First-principles data

HgHfCO (space group P3m1)
functional: mBJ
m_e*: 0.44 m0

ordered W0.25Mo0.75O3 (space group Pm)
functional: rVV10
formation energy per atom: -2.13 eV per atom

ordered Ba0.5Sr0.5TiO3 (space group Imm2), (010) in-plane biaxial strain of +3.6%
functional: rigid-ion Morse (force field)
remark: doubtful
volume per atom: 12.9 Å3/atom

Mo1 Nb1 Se3 Te1 (space group P3m1), (0001) in-plane biaxial strain of -1.6%
functional: PBE+D3(BJ)
D(E) averaged from about 0.2 eV below to about 0.2 eV above E_F: 0.804 states/eV per atom
energy relative to the unstrained structure: 6.941 meV/atom
half-trace of the in-plane stress tensor (compression negative): -2.652 GPa

Li2CS3 (space group P63/mcm)
functional: r2SCAN
formation energy per atom: -0.64 eV per atom

AgNbO3 (space group Pm-3m)
functional: HSE06@PBE
calculated E_g (direct): 3.643 eV
observed: AgNbO3 (Pbcm): band gap = 2.8 eV (polycrystal, UV-vis absorption)

O1 Ti3 (space group P312)
functional: GFN1-xTB (tight binding)
D(E) averaged from about 0.4 eV below to about 0.4 eV above E_F: 2.615 states/eV per atom

ordered Sn0.25Ge0.75 (space group R3m), -1.5% uniaxial deformation along [11-20], cell otherwise fixed
functional: GFN1-xTB (tight binding)
energy relative to the unstrained structure: 1.942 meV/atom
uniaxial stress (+ tensile, − compressive): -1.553 GPa